Compound & Symmetry & System & Theory & Calculated lowest direct band-gap energy E$_{dir}$ [eV] & experiment \\
\hline
hexagonal BN & - & -1.5% biaxial strain in the (0001) plane & HSE06@PBE & 4.975 & BN (hexagonal layered, P63/mmc): smallest direct gap = 6.36 eV (film, 300 K, photocurrent excitation spectroscopy) \\
ordered Cd$_{0.375}$Hg$_{0.375}$Zn$_{0.25}$Se & Cmm2, orthorhombic & - & r²SCAN & 0.485 & - \\